{"formula": "SnCdO₂", "sg": "P4mm, No. 99", "case": "under 6 GPa pressure", "xc": "DFT-LDA", "mean atomic volume [Å³/atom]": 14.0}
{"formula": "In₂Ga₂As₃Sb", "sg": "Pm, No. 6", "xc": "GGA-PBEsol", "mean atomic volume [Å³/atom]": 26.7}
{"formula": "TiNbCo2Si2", "sg": "P21/m", "xc": "GGA-PBEsol", "mean atomic volume [Å³/atom]": 12.9}
{"formula": "MgO", "sg": "P4₂/mnm, No. 136", "xc": "r2SCAN meta-GGA", "mean atomic volume [Å³/atom]": 12.3, "measured": "MgO (Fm-3m): volume 9.34 Å³/atom (300 K, diffraction)"}
{"formula": "TaNb₃C₂N₂", "sg": "Pmm2, No. 25", "xc": "MACE-MPA-0 (machine-learned potential)", "mean atomic volume [Å³/atom]": 11.1}
{"formula": "TaHfCN", "sg": "R3m, No. 160", "xc": "GGA-PBE", "mean atomic volume [Å³/atom]": 11.4}
{"formula": "HfCoNiSi₂", "sg": "I4̄m2, No. 119", "case": "+3.6% equibiaxial strain in (110)", "xc": "PET-OMat-S (machine-learned potential)", "mean atomic volume [Å³/atom]": 14.1}
{"formula": "Zr₂Ag", "sg": "I4/mmm, No. 139", "case": "uniaxial strain ε = +1% along [100]", "xc": "GGA-PBE", "mean atomic volume [Å³/atom]": 21.6, "measured": "unstrained Zr2Ag (I4/mmm): volume 21.08 Å³/atom (diffraction)"}
{"formula": "HgSnSTe", "sg": "P4/mmm", "case": "at 1.5 GPa", "xc": "GGA-PBE", "mean atomic volume [Å³/atom]": 26.5}
{"formula": "SbVAs₂F₂", "sg": "P6̄m2, No. 187", "xc": "PBE+D3(BJ)", "mean atomic volume [Å³/atom]": 16.6}
{"formula": "monoclinic BaBiO₃", "sg": "C2/m, No. 12", "case": "+1% equibiaxial strain in (100)", "xc": "PBE+D3(BJ)", "mean atomic volume [Å³/atom]": 17.4, "measured": "unstrained BaBiO3 (C2/m): volume 16.35 Å³/atom (diffraction)"}
{"formula": "W2MoSi6", "sg": "C222", "case": "+2.4% biaxial strain in the (100) plane", "xc": "MACE-MPA-0 (machine-learned potential)", "mean atomic volume [Å³/atom]": 13.9}
{"formula": "Sn₃Ge₂Si", "sg": "Cm, No. 8", "xc": "r2SCAN meta-GGA", "mean atomic volume [Å³/atom]": 28.1}
{"formula": "alpha-CsCl", "sg": "Pm3̄m, No. 221", "xc": "GGA-PBE", "mean atomic volume [Å³/atom]": 37.0, "measured": "volume 34.84 Å³/atom (diffraction)"}
{"formula": "AuCdPb₈", "sg": "C222, No. 21", "xc": "GGA-PBEsol", "mean atomic volume [Å³/atom]": 28.7}
{"formula": "HfNbN₂", "sg": "P4/mmm, No. 123", "case": "uniaxial strain ε = -1% along [100]", "xc": "GGA-PBEsol", "mean atomic volume [Å³/atom]": 10.9}
{"formula": "δ′-NbN", "case": "under 5 GPa pressure", "xc": "vdW-DF-cx", "mean atomic volume [Å³/atom]": 10.4, "measured": "NbN (P63/mmc) at ambient pressure: volume 10.55 Å³/atom (diffraction)"}
{"formula": "Pb2Sn2TeSSe2", "sg": "P4/mmm", "case": "+1.5% biaxial strain in the (100) plane", "xc": "DFT-LDA", "mean atomic volume [Å³/atom]": 27.6}
{"formula": "rutile GeO₂", "sg": "P4₂/mnm, No. 136", "case": "under 15 GPa pressure", "xc": "PET-OMat-S (machine-learned potential)", "mean atomic volume [Å³/atom]": 9.2, "measured": "GeO2 (P42/mnm) at ambient pressure: volume 9.26 Å³/atom (diffraction)"}
{"formula": "Ti₂SeTe₃", "sg": "P2₁/m, No. 11", "xc": "optB88-vdW", "mean atomic volume [Å³/atom]": 27.5}
{"formula": "VBGe2", "sg": "P3m1", "xc": "SCAN", "mean atomic volume [Å³/atom]": 15.0}
{"formula": "AlLuO3", "sg": "P3m1", "xc": "revPBE", "mean atomic volume [Å³/atom]": 12.5}
{"formula": "NbSiC₂", "sg": "P6₃mc, No. 186", "xc": "GGA-PBEsol", "mean atomic volume [Å³/atom]": 12.2}
{"formula": "RuIrSi₄", "sg": "R3̄m, No. 166", "xc": "PET-OMat-S (machine-learned potential)", "remark": "doubtful: it relaxed to a cell whose proportions differ from the given one's by over 8%", "mean atomic volume [Å³/atom]": 15.5}
{"formula": "CaAl₂Si₂", "sg": "P3̄m1, No. 164", "xc": "GGA-PBE", "mean atomic volume [Å³/atom]": 21.2, "measured": "volume 21.11 Å³/atom (diffraction)"}
{"formula": "face-centered cubic Co", "case": "-2.4% equibiaxial strain in (001)", "xc": "GGA-PBE", "mean atomic volume [Å³/atom]": 10.8, "measured": "unstrained Co (Fm-3m): volume 11.13 Å³/atom (291 K, diffraction)"}
{"formula": "AgSbF₂Br₂", "sg": "P4mm, No. 99", "case": "-0.5% equibiaxial strain in (001)", "xc": "PBE+D3(BJ)", "mean atomic volume [Å³/atom]": 21.2}
{"formula": "Ga₂S₃", "sg": "Imm2, No. 44", "xc": "PET-OMAD-S (machine-learned potential)", "mean atomic volume [Å³/atom]": 21.3, "measured": "Ga2S3 (Cc): volume 21.34 Å³/atom (294 K, diffraction)"}
{"formula": "LiAg₃Cl₂Br₂", "sg": "P4mm, No. 99", "xc": "GFN1-xTB (tight binding)", "mean atomic volume [Å³/atom]": 22.4}
{"formula": "In₂NAs", "sg": "R3m, No. 160", "xc": "MACE-MPA-0 (machine-learned potential)", "mean atomic volume [Å³/atom]": 22.3}
{"formula": "HfGeTe₄", "sg": "Cmc2₁, No. 36", "case": "-0.75% equibiaxial strain in (010)", "xc": "PBE+D3(BJ)", "mean atomic volume [Å³/atom]": 27.8, "measured": "unstrained HfGeTe4 (Cmc21): volume 29.03 Å³/atom (290 K, diffraction)"}
{"formula": "BaCd₂P₂", "sg": "P3̄m1, No. 164", "xc": "CHGNet 0.3.0 (machine-learned potential)", "mean atomic volume [Å³/atom]": 26.4}